Computed values

hybrid DFT (HSE06) gives ordered Mg₀.₅Hg₀.₅SnAs₁.₅P₀.₅ [P1] (biaxial ε_∥ = +1.5%, (001) plane) a volume of 27.5 Å³/atom.
DFT (r2SCAN) gives ordered Zr₀.₂₅Ti₀.₇₅S₂ [R3̄m] (under an applied pressure of 6 GPa) a calculated band gap of 0.00 eV.
DFT (r2SCAN) predicts that Heusler Co2MnGa [Fm-3m] (-1% biaxial strain in the (111) plane) has a volume of 11.3 Å³/atom.
DFT (r2SCAN) predicts that barium tungsten selenide (BaWSe₄) [I4₁/amd] has a volume of 36.6 Å³/atom.
HSEsol predicts that MgO₄S [I4̄] has a calculated smallest direct gap of 7.492 eV.
PET-OMAD-S (machine-learned potential) gives potassium aluminum hydride (K₂AlH₅) [P4/mmm] a formation energy of -0.26 eV/atom.
DFT (PBEsol) predicts that wurtzite ZnSe [P63mc] has a volume of 22.4 Å³/atom. Measurements on it find a volume of 22.39 Å³/atom (diffraction).
hybrid DFT (HSE06) gives ordered CdS₀.₂Se₀.₄Te₀.₄ [R3m] a volume of 24.4 Å³/atom.